Nb2AsP(010) (Imm2), film 5.1 angstroms in thickness; PBEsol; mean nearest-neighbour (NN) spacing 2.497 Å; distance between the top and bottom atomic planes of the slab 3.399 Å; shortest interatomic contact 2.445 Å
AlNO4(100) (I-4), film 9.2 angstroms in thickness; PBE; γ_surf -0.7 J/m2
Ga4LuIn3O12 (R3); SevenNet-l3i5 (machine-learned potential); cell volume per atom 12 Å^3/atom
Ga4AlP5 (Imm2); PBE; cell volume per atom 21 Å^3/atom
B2PSb (P3m1), neutral P interstitial, 36-atom cell, from the pure elements; PBEsol (remark: doubtful: it includes the strain energy of another functional's geometry); defect formation energy 3.6 eV
bcc tantalum; LDA; a 3.252 Å; density 17.48 g cm⁻³; mean nearest-neighbour (NN) spacing 2.816 Å; average distance between Ta and its 8 nearest neighbours 2.816 Å [experimental value: a = 3.306 Å (cubic, powder), density = 16.6 g/cm³ (cubic)]
NaSrP (P-62m); GW (G0W0@PBE); calculated bandgap energy 2.1 eV
fluorite-type cobalt disilicide(111), film 15.3 angstroms in thickness; LDA (remark: doubtful: it includes the strain energy of another functional's geometry); γ_surf 1.8 J/m2
ZrNbP (Pnma), (001) surface, 16.5 Å film; PBEsol; mean nearest-neighbour (NN) spacing 2.572 Å; distance between the top and bottom atomic planes of the slab 14.74 Å; shortest interatomic contact 2.504 Å
beta-Cu2HgI4 (I-42m), (101) surface, 5.6 Å film; PBE; ionization potential 5.3 eV
Zn2Al3 (Immm), (010) surface, 21.3 Å film; PBEsol; mean nearest-neighbour (NN) spacing 2.763 Å; distance between the top and bottom atomic planes of the slab 19.64 Å; shortest interatomic contact 2.734 Å
NbSi3C4 (P3m1), P replacing C (site 2 of 4), 1/16 substitution; PBE; a 3.169 Å; c 10.85 Å; average bond length at the dopant site (3 nearest neighbors) 2.192 Å; ΔV_atom/V_atom 3.258 %
NiPtF6 (R-3), neutral Ni-site vacancy, calculated in a cell of 32 atoms; WC; calculated width of the largest electronic gap close to EF 0.895 eV; calculated HOMO-LUMO energy gap ΔEHL 0.000 eV
Ta2VN3(10-11) (P-62m), film 4.8 angstroms in thickness; LDA; electron affinity (EA) 4.3 eV
AuCuSn8 (C222); r2SCAN (remark: doubtful); DOS near EF (about ±0.2 eV) 0.423 states/eV per atom
TaNbN2 (P3m1); PET-MAD-S 1.6 (machine-learned potential); elastic stiffness constant C44 184.4 GPa; VRH Poisson's ratio 0.213
Li4Cd2SiGeO8 (Pm), neutral Li-site vacancy (site 1 of 2), calculated in a cell of 32 atoms; r2SCAN+D3(BJ)-ATM; net spin magnetisation per cell 1 μB; highest spin magnetic moment among all atomic sites 0.188 μB
Pb4SSeTe2 (Pmm2), neutral Pb-site vacancy (site 3 of 4), calculated in a cell of 32 atoms; PBEsol; calculated width of the largest electronic gap close to EF 0.235 eV; calculated HOMO-LUMO energy gap ΔEHL 0.000 eV
GaAlP2 (Pmc21); r2SCAN; cell volume per atom 20 Å^3/atom
HfTi3O8 (Immm); RPBE; heat of formation -3.0 eV atom⁻¹
rutile hafnium oxide(001), film 6.4 angstroms in thickness; PBE; calculated Eg^dir 4.289 eV [experimental value: bulk HfO2 (phase not stated): smallest direct gap = 5.9 eV]
MgHg4Te5 (I-4m2), Sb replacing Te (site 2 of 3), doped with 20% antimony; PBE; calculated HOMO-LUMO energy gap ΔEHL 0.000 eV
Pt3TeSe5, two-dimensional (2D) nanosheet; GFN1-xTB (tight binding); calculated bandgap energy 1.0 eV
zinc-blende ZnS (F-43m), (110) surface, 5.7 Å film; PBEsol; mean nearest-neighbour (NN) spacing 2.268 Å; distance between the top and bottom atomic planes of the slab 4.042 Å; shortest interatomic contact 2.246 Å
Zr2VCoH6 (Amm2); r2SCAN (remark: doubtful: it includes the strain energy of another functional's geometry); heat of formation -0.4 eV atom⁻¹
Mo2ReS3Se3 (Cm), sheet, 1 layer; r2SCAN+D3(BJ); mean nearest-neighbour (NN) spacing 2.425 Å; thickness t measured between outermost atomic centres 3.342 Å; a 3.307 Å; unit cell dimension b 16.87 Å
BaAgAs(11-20) (P63/mmc), film 9.1 angstroms in thickness; HSE06; calculated bandgap energy 1.0 eV
monoclinic aluminum niobate(001) (C2/m), film 6.2 angstroms in thickness; PBE (remark: doubtful: it includes the strain energy of another functional's geometry); γ_surf 0.6 J/m2
Ge2Sb2Te5 (GST) (Cm); r2SCAN; cell volume per atom 32 Å^3/atom
fcc scandium; LDA; cell volume per atom 22 Å^3/atom [experimental value: volume = 23.41 Å³/atom (diffraction)]
InGaTe2(11-20) (R-3m), film 4.2 angstroms in thickness; PBEsol; mean nearest-neighbour (NN) spacing 2.789 Å; distance between the top and bottom atomic planes of the slab 2.628 Å; shortest interatomic contact 2.666 Å
BiSbSe2Te (R3m); PBE+D3(BJ); cell volume per atom 29 Å^3/atom